Simulation summary

NaBiTe2 (space group P3m1) | PET-OMat-S (machine-learned potential) (remark: without LO-TO splitting) | top zone-centre optical mode: 165 cm⁻¹
CdZnO2 (space group Pmc21), +0.75% equibiaxial strain in (010) | PBE+D3(BJ) (remark: without LO-TO splitting) | top zone-centre optical mode: 540 cm⁻¹
HgZnSeTe (space group R3m) | LDA (remark: without LO-TO splitting) | top zone-centre optical mode: 182 cm⁻¹
HgZn2SeTe2 (space group P3m1), -1.2% equibiaxial strain in (0001) | PBEsol (remark: without LO-TO splitting) | top zone-centre optical mode: 214 cm⁻¹
HfCo3Si4 (space group Pm) | MACE-MPA-0 (machine-learned potential) (remark: without LO-TO splitting) | top zone-centre optical mode: 423 cm⁻¹
GaAl2 (space group I4/mmm) | PET-OMAD-S (machine-learned potential) (remark: without LO-TO splitting) | top zone-centre optical mode: 280 cm⁻¹
CdZnSe2 (space group P3m1), at 4 GPa | PET-MAD-S 1.6 (machine-learned potential) (remark: without LO-TO splitting) | top zone-centre optical mode: 231 cm⁻¹
Sc3GaN4 (space group C2/m) | PBEsol (remark: without LO-TO splitting) | top zone-centre optical mode: 642 cm⁻¹
SiGe (space group P-6m2), +1.6% uniaxial strain along [11-20] | GFN1-xTB (tight binding) (remark: without LO-TO splitting) | top zone-centre optical mode: 428 cm⁻¹; vs measured: Si0.5Ge0.5 (diamond-type random alloy, Fd-3m): highest zone-centre phonon = 490 cm⁻¹ (film, 300 K, Raman scattering)
CdZn3S3Se (space group P3m1) | PBEsol (remark: without LO-TO splitting) | top zone-centre optical mode: 337 cm⁻¹
Sc2NF2Br (space group P-6m2) | PET-MAD-S 1.6 (machine-learned potential) (remark: without LO-TO splitting) | top zone-centre optical mode: 646 cm⁻¹
HgSiCSe, sheet | PET-OMAD-S (machine-learned potential) (remark: without LO-TO splitting) | top zone-centre optical mode: 778 cm⁻¹
Zr2N2O (space group I4/mmm) | LDA (remark: without LO-TO splitting) | top zone-centre optical mode: 774 cm⁻¹
TaNbP2 (space group Imm2), -3% equibiaxial strain in (010) | r2SCAN (remark: without LO-TO splitting) | top zone-centre optical mode: 419 cm⁻¹
Ni3Cu3Sn2 (space group R-3m) | PET-OMat-S (machine-learned potential) (remark: without LO-TO splitting) | top zone-centre optical mode: 215 cm⁻¹
Ga4Te3Se (space group P3m1) | PET-OMAD-S+D3(BJ) (machine-learned potential) (remark: without LO-TO splitting) | top zone-centre optical mode: 292 cm⁻¹
Sc4YN5 (space group I4/mmm) | PET-MAD-S 1.6+D3(BJ) (machine-learned potential) (remark: without LO-TO splitting) | top zone-centre optical mode: 644 cm⁻¹
hcp Zn (space group P63/mmc) | PET-OMat-S (machine-learned potential) (remark: doubtful: it relaxed to a cell whose proportions differ from the given one's by over 8%; without LO-TO splitting) | top zone-centre optical mode: 168 cm⁻¹; vs measured: highest zone-centre phonon = 4.57 THz (hcp, 80 K, Γ3+ mode)
trigonal Li2ZrF6, -1% equibiaxial strain in (0001) | PBEsol (remark: without LO-TO splitting) | top zone-centre optical mode: 574 cm⁻¹
AgCu3In2 (space group Amm2) | MACE-MPA-0 (machine-learned potential) (remark: without LO-TO splitting) | top zone-centre optical mode: 174 cm⁻¹
HfZr2SiO8 (space group Pm) | MACE-MPA-0 (machine-learned potential) (remark: without LO-TO splitting) | top zone-centre optical mode: 838 cm⁻¹
Sr2ZrSnO6 (space group Pmm2) | rigid-ion Morse (force field) (remark: doubtful; without LO-TO splitting) | top zone-centre optical mode: 918 cm⁻¹
Cd2SnO4 (space group Pbam) | SevenNet-l3i5 (machine-learned potential) (remark: without LO-TO splitting) | top zone-centre optical mode: 562 cm⁻¹
Sc3AlN4 (space group C2/m) | PET-OMat-S (machine-learned potential) (remark: without LO-TO splitting) | top zone-centre optical mode: 657 cm⁻¹